Simulation summary

ZrSiS in P4/nmm; AM05; volume per atom: 16.6 Å³ per atom; vs lab value: volume = 16.86 Å³/atom (diffraction)
FePtNi₂ in Pmma, orthorhombic, -1.5% equibiaxial strain in (100); GGA-PBEsol; volume per atom: 11.8 Å³ per atom
Ruddlesden-Popper Ba₂SnO₄ in I4/mmm, tetragonal, +3% equibiaxial strain in (001); RPBE; volume per atom: 18.4 Å³ per atom; vs lab value: unstrained Ba2SnO4 (I4/mmm): volume = 16.17 Å³/atom (diffraction)
Ca5Ni17Ge8 in Amm2; GGA-PBE; volume per atom: 15.2 Å³ per atom
CoMnAs₂ in Pmn2₁, orthorhombic, external pressure of 8 GPa; GGA-PBE; volume per atom: 13.1 Å³ per atom
GeIn₂S₂Te₂ in I-4m2, tetragonal; SevenNet-0 (machine-learned potential); volume per atom: 27.2 Å³ per atom
Zn₂Ta₂O₇ in Fd-3m, cubic; GGA-PBE; volume per atom: 12.4 Å³ per atom
TaOS in Pmn2₁, orthorhombic; GGA-PBEsol; volume per atom: 15.3 Å³ per atom
BaSrHf₂O₆ in P4/mmm, tetragonal, P4/mmm ordering, 33% unlike pairs; PET-OMat-S+D3(BJ) (machine-learned potential); volume per atom: 14.3 Å³ per atom
GeSi₅C₅Sn in R3, rhombohedral, -1% equibiaxial strain in (0001); GGA-PBE; volume per atom: 12.6 Å³ per atom
RuW₇ in Im-3m, cubic; DFT-LDA; volume per atom: 15.2 Å³ per atom
Ag₂S in Cmcm, orthorhombic; PW91 (remark: doubtful: it relaxed to a cell whose proportions differ from the given one's by over 8%); volume per atom: 22.5 Å³ per atom; vs lab value: Ag2S (P21/c): volume = 18.90 Å³/atom (diffraction)
Cs₂Sn₂Cl₃Br₃ in P-4m2, tetragonal; MACE-MPA-0 (machine-learned potential); volume per atom: 38.2 Å³ per atom
Hf₂S in P6₃/mmc, hexagonal; GGA-PBE; volume per atom: 19.5 Å³ per atom
SnSbF in P-6m2; PET-MAD-S 1.6 (machine-learned potential); volume per atom: 20.6 Å³ per atom
In in Pm-3m, cubic; GGA-PBEsol; volume per atom: 27.0 Å³ per atom; vs lab value: In (I4/mmm): volume = 26.02 Å³/atom (diffraction)
MnBr₂ in C2/m, monoclinic, external pressure of 4.5 GPa; DFT-LDA; volume per atom: 21.8 Å³ per atom
SrCrSbO₄ in Pnma, orthorhombic; PBE+U; volume per atom: 17.1 Å³ per atom
Ba₂TiRuO₆ in P4/mmm, tetragonal, -1% equibiaxial strain in (001); GGA-PBE; volume per atom: 12.9 Å³ per atom
PbCuS2 in P4/mmm; MACE-MPA-0 (machine-learned potential); volume per atom: 20.9 Å³ per atom
AgIn in Pm-3m, cubic; r2SCAN meta-GGA; volume per atom: 20.8 Å³ per atom
rutile VO₂, -1% equibiaxial strain in (001); MACE-MPA-0 (machine-learned potential) (remark: doubtful: it relaxed to a cell whose proportions differ from the given one's by over 8%); volume per atom: 10.2 Å³ per atom; vs lab value: unstrained VO2 (P42/mnm): volume = 9.77 Å³/atom (diffraction)
NiSe in Fm-3m; GGA-PBE; volume per atom: 15.7 Å³ per atom; vs lab value: NiSe (P63/mmc): volume = 15.51 Å³/atom (diffraction)
HfTiO4 in C2, +1% biaxial strain in the (001) plane; optB88-vdW; volume per atom: 13.1 Å³ per atom